Within PBEsol, orthorhombic Cu2GeSeTe2 in Cmc21, No. 36 is found to have a volume of 24.5 Å³ per atom.

trigonal Zr2Sn3S10 in P-3m1, No. 164 was studied in vdW-DF3-opt1, where its volume equals 22.4 Å³ per atom.

Within r2SCAN+rVV10, SrLa2SnO6 in R-3 is found to have a volume of 15.4 Å³ per atom.

Na2Mg2PAs in P4mm was studied in LAK (remark: doubtful: the cell isn't fully relaxed), where its volume equals 21.8 Å³ per atom.

Within HSE06, orthorhombic MoRh2 in Cmcm, No. 63 is found to have a volume of 13.9 Å³ per atom.

Within MACE-MPA-0 (machine-learned potential), monoclinic SnGe2SSeTe in Cm, No. 8 is found to have a volume of 26.7 Å³ per atom.

PdNiF6 in R-3 was studied in WC, where its volume equals 11.5 Å³ per atom.

cubic HfRuRhGa in F-43m, No. 216 ((001) in-plane biaxial strain of +3%) was studied in PBEsol, where its volume equals 15.5 Å³ per atom.

tetragonal Ti2VBi in P4/mmm, No. 123 was studied in LAK, where its volume equals 18.5 Å³ per atom.

tetragonal ordered GeAs0.25P0.75 in I4mm, No. 107 was studied in HSEsol, where its volume equals 17.9 Å³ per atom.

tetragonal CsKTe in P42/mmc, No. 131 was studied in PBEsol, where its volume equals 50.9 Å³ per atom.

hexagonal CaAuP in P63/mmc, No. 194 was studied in PBEsol, where its volume equals 20.2 Å³ per atom. Measurements on it find a volume of 20.47 Å³/atom (diffraction).

Within LDA, cubic HgAl2 in Fm-3m, No. 225 is found to have a volume of 19.9 Å³ per atom.

Within PBEsol, orthorhombic ordered HfZr0.5Ti0.5Si in Fmm2, No. 42 is found to have a volume of 17.6 Å³ per atom.

Within r2SCAN, orthorhombic Sr2Ag2AsPO8 in Amm2, No. 38 is found to have a volume of 14.6 Å³ per atom.

trigonal ordered Ta0.5Nb0.5VC in P3m1, No. 156 was studied in PBEsol, where its volume equals 12.2 Å³ per atom.

tetragonal CuPd2Sn in P4/mmm, No. 123 was studied in PET-OMAD-S (machine-learned potential), where its volume equals 15.0 Å³ per atom.

tetragonal PtS in P42/m, No. 84 ((001) in-plane biaxial strain of +1.5%) was studied in PBEsol, where its volume equals 17.1 Å³ per atom. When unstrained PtS (P42/mmc) is measured, the volume is 18.36 Å³/atom (diffraction).

Within SevenNet-0 (machine-learned potential), tetragonal ordered K0.5Li0.5BO2 in I-4, No. 82 is found to have a volume of 9.3 Å³ per atom.

Within PET-OMat-S (machine-learned potential), La2Mn3CoGe4 in C222 is found to have a volume of 18.2 Å³ per atom.

orthorhombic KNa2ZnH5 in Immm, No. 71 ((001) in-plane biaxial strain of -1%) was studied in PET-MAD-S 1.6 (machine-learned potential), where its volume equals 12.5 Å³ per atom.

Within LDA, monoclinic In2S3 in C2/m, No. 12 is found to have a volume of 25.8 Å³ per atom. Experiment gives In2S3 (R-3c) a volume of 21.83 Å³/atom (diffraction).

orthorhombic ordered Ba0.25Sr0.5Ca0.25S in Cmmm, No. 65 was studied in MS0, where its volume equals 28.0 Å³ per atom.

Within LDA, half-Heusler TiNiGe in F-43m, No. 216 is found to have a volume of 14.2 Å³ per atom.

Within PBEsol, HfGeO4 in I41/a is found to have a volume of 10.3 Å³ per atom. When it is measured, the volume is 10.34 Å³/atom (diffraction).

Within optPBE-vdW, CaSn2 in P-3m1 is found to have a volume of 31.0 Å³ per atom.

Within r2SCAN, hexagonal FeGa in P6/mmm, No. 191 is found to have a volume of 14.8 Å³ per atom. Experiment gives FeGa (R-3m) a volume of 13.33 Å³/atom (diffraction).

tetragonal Y2HfO3 in I4/mmm, No. 139 was studied in rMS-RPBEl, where its volume equals 13.5 Å³ per atom.

monoclinic TaSn3S5TeSe2 in Pm, No. 6 was studied in optB88-vdW, where its volume equals 25.9 Å³ per atom.

trigonal GaAl3N3Bi in P3m1, No. 156 was studied in r2SCAN+rVV10, where its volume equals 14.8 Å³ per atom.

trigonal Zr3Sn2S5Se5 in P3m1, No. 156 was studied in rVV10, where its volume equals 24.9 Å³ per atom.

K2SnNbO6 in Fm-3m was studied in MS0, where its volume equals 13.3 Å³ per atom.